Computed values

DFT-PBEsol run on BaRh3Ge2 (space group P6/mmm, No. 191) finished: bulk modulus = 142 GPa
MACE-MPA-0+D3(BJ) (machine-learned potential) run on CsCdSb (space group P6_3/mmc, No. 194) (remark: without LO-TO splitting) finished: highest zone-center phonon = 160 cm-1
SCAN run on Mg2HfZrCu4 (space group P4/mmm) (remark: doubtful: it includes the strain energy of another functional's geometry) finished: formation energy = -0.2 eV/atom
DFT-HSE06 run on thortveitite-type scandium pyrosilicate finished: volume = 11 Å³/atom [experimental value: volume = 11.47 Å³/atom (diffraction)]
BEEF-vdW run on Ru6GeSi2 (space group P-6) finished: formation energy = -0.2 eV/atom
DFT-HSE06 run on ScPtF6 (space group P-1, No. 2) finished: volume = 15 Å³/atom
PET-OMat-S (machine-learned potential) run on ScAuAg (space group I4mm, No. 107) (remark: without LO-TO splitting) finished: highest zone-center phonon = 211 cm-1
DFT-r2SCAN run on LaMn2Si2 (space group I4/mmm, No. 139) (remark: doubtful) finished: volume = 17 Å³/atom [experimental value: volume = 17.96 Å³/atom (diffraction)]
PET-OMat-S (machine-learned potential) run on RhIrCu6 (space group P4/mmm, No. 123) (remark: without LO-TO splitting) finished: highest zone-center phonon = 237 cm-1
MS1 run on BaMg2Cu2 (space group I4/mmm) finished: calculated band gap = 0.0 eV
DD-PBE0 run on HfTi3Si2C6 (space group P3m1, No. 156), +0.75% biaxial strain parallel to (0001) finished: calculated smallest direct gap = 1.304 eV
DFT-PBEsol run on CsZnInBr2Cl4 (space group C2) finished: bulk modulus = 17 GPa
HISS run on Na2CuAsS4 (space group I-42m, No. 121) finished: calculated smallest direct gap = 2.698 eV
DFT-PBEsol run on Hf2CrN (space group R-3m, No. 166) finished: volume = 14 Å³/atom
r2SCAN-L run on Zr3RhPd2Al3 (space group P-62m, No. 189) (remark: doubtful: it includes the strain energy of another functional's geometry) finished: formation energy = -0.8 eV/atom
SevenNet-0 (machine-learned potential) run on HfSc3Ir2 (space group Fmm2, No. 42) finished: formation energy = -0.8 eV/atom
DFT-HSE06 run on TaNbAsP (space group Cm, No. 8) finished: calculated band gap = 0.0 eV
DFT-PBEsol run on Y2InO (space group R-3m, No. 166) finished: lowest optical phonon at the zone centre (negative if imaginary) = 87.76 cm⁻¹, resistivity from phonons at 300 K (in the basal plane) = 18.79 μΩ cm, resistivity from phonons at 300 K (along c) = 56.84 μΩ cm, electron-phonon coupling constant λ = 0.311, electrons' mean free path at 300 K = 8.904 nm
PET-OMAD-S (machine-learned potential) run on Ta4ZnGeC2 (space group P-6m2, No. 187) finished: bulk modulus = 184 GPa
DFT-r2SCAN run on InAgSn8 (space group C222, No. 21) (remark: without LO-TO splitting) finished: highest zone-center phonon = 135 cm-1
DFT-PBEsol run on AgCuZnSiTe4 (space group I-4) finished: shear modulus (Hill average) = 21.07 GPa, Young's modulus (Hill average) = 56.01 GPa, elastic constant C11 = 72.78 GPa, elastic constant C12 = 44.34 GPa, elastic constant C13 = 46.20 GPa, elastic constant C33 = 72.23 GPa
DFT-PBEsol run on PbTi2O5 (space group Pmmn) finished: bulk modulus = 54 GPa
PET-MAD-S 1.6+D3(BJ) (machine-learned potential) run on AgGa3As2Se2 (space group P-4m2), +2.4% biaxial strain in the (110) plane, other dimensions held finished: lowest optical phonon at the zone centre (negative if imaginary) = 36.24 cm⁻¹
DFT-PBEsol run on Pb4SSe2Te (space group P2/m, No. 10), -1.6% biaxial strain parallel to (001) finished: volume = 29 Å³/atom
PBEsol+U run on Ba2LaFeO6 (space group Fm-3m, No. 225) (remark: not the ground state) finished: calculated band gap = 0.5 eV
SG4 run on CuBSSe (space group I2_12_12_1, No. 24) (remark: doubtful) finished: electron effective mass = 0.43 m_e
DFT-PBEsol run on Rh2O3(II)-type gallium sesquioxide, +2% [001] uniaxial strain, lateral dimensions fixed finished: lowest optical phonon at the zone centre (negative if imaginary) = 130.0 cm⁻¹
DFT-PBEsol run on HfScCu (space group P4/mmm, No. 123) (remark: without LO-TO splitting) finished: highest zone-center phonon = 197 cm-1
r2SCAN+rVV10 run on LaNiPtGa (space group R3m, No. 160) finished: calculated band gap = 0.0 eV
PBEsol+DMFT run on TiMo2Ir (space group F-43m, No. 216) finished: largest lasting moment of a d shell in the paramagnet = 0.112 μB, largest instantaneous moment of a d shell = 1.774 μB, mass enhancement of the quasiparticles = 1.100
DFT-HSE06 run on Sc3ZnC (space group Pm-3m, No. 221) finished: volume = 18 Å³/atom
r2SCAN+D3(BJ) run on SnPt2Se6 (space group P-3m1, No. 164), +1.5% (0001) biaxial strain, out-of-plane dimension fixed finished: density of states within about 0.2 eV of the Fermi level = 0.095 states/eV per atom, energy relative to the unstrained cell = 6.174 meV/atom, mean in-plane stress, positive in tension = 2.813 GPa